Computed values

[MACE-MPA-0+D3(BJ) (machine-learned potential)] orthorhombic YbH₂ (space group Pnma): volume = 10.8 Å³/atom; vs experiment: volume = 11.78 Å³/atom (diffraction)
[PBEsol] hexagonal MoZrN₂ (space group P6̄m2): volume = 10.9 Å³/atom
[r2SCAN] tetragonal Pt₄Ni₂FeMn (space group I4/mmm): volume = 13.7 Å³/atom
[MACE-MPA-0+D3(BJ) (machine-learned potential)] monoclinic ordered Hf₀.₈Zr₀.₂S₂ (space group C2/m): volume = 21.7 Å³/atom
[PBEsol] orthorhombic Ga₂NbScSb₂ (space group Amm2): volume = 19.4 Å³/atom
[PBE+D3(BJ)] rhombohedral Sn₃S₅Se (space group R3): volume = 23.1 Å³/atom
[PET-OMAD-S (machine-learned potential)] monoclinic B₄AlSbAs₄ (space group Cm): volume = 16.1 Å³/atom
[PBE] RbCuHfN2 (space group P-4m2): volume = 19.0 Å³/atom
[LDA] Ba3SrCl8 (space group Pm-3m): volume = 29.3 Å³/atom
[PET-OMat-S (machine-learned potential)] orthorhombic AlCoRu (space group Cmcm): volume = 13.0 Å³/atom
[PBE] rhombohedral ordered CdSe₀.₂Te₀.₈ (space group R3m): volume = 34.9 Å³/atom
[PBEsol] rhombohedral CuAl (space group R3̄m): volume = 13.2 Å³/atom; vs experiment: CuAl (C2/m): volume = 14.03 Å³/atom (diffraction)
[PET-OMat-S (machine-learned potential)] rock-salt ScP (space group Fm-3m): volume = 18.8 Å³/atom; vs experiment: volume = 18.74 Å³/atom (diffraction)
[PBEsol] orthorhombic Sn₂Si₃CGe₄ (space group Imm2): volume = 22.0 Å³/atom
[PBE+D3(BJ)] monoclinic ordered W₀.₅Mo₀.₅S₂ (space group Cm): volume = 17.3 Å³/atom
[MACE-MPA-0 (machine-learned potential)] triclinic Al₃ScGa₄O₁₂ (space group P1): volume = 10.8 Å³/atom
[PBEsol] Pb3CdSn2Te4Se2 (space group Cmmm): volume = 30.1 Å³/atom
[SevenNet-l3i5 (machine-learned potential)] tetragonal HgK₂O₂ (space group I4/mmm): volume = 22.6 Å³/atom; vs experiment: volume = 21.47 Å³/atom (diffraction)
[PBE] HfZrSi2O8 (space group I-4m2): volume = 11.1 Å³/atom
[PBE] Na4MnNiCl8 (space group P2/m): volume = 22.5 Å³/atom
[SevenNet-0 (machine-learned potential)] ThB6 (space group Pm-3m): volume = 9.9 Å³/atom; vs experiment: volume = 9.94 Å³/atom (diffraction)
[PBE] SiO2 (space group Cc): volume = 15.7 Å³/atom; vs experiment: volume = 14.65 Å³/atom (diffraction)
[Stillinger-Weber (force field)] orthorhombic ZnHg₂S₃ (space group Imm2): volume = 23.2 Å³/atom
[PBEsol] Nb5CrGa2 (space group P-4m2): volume = 16.0 Å³/atom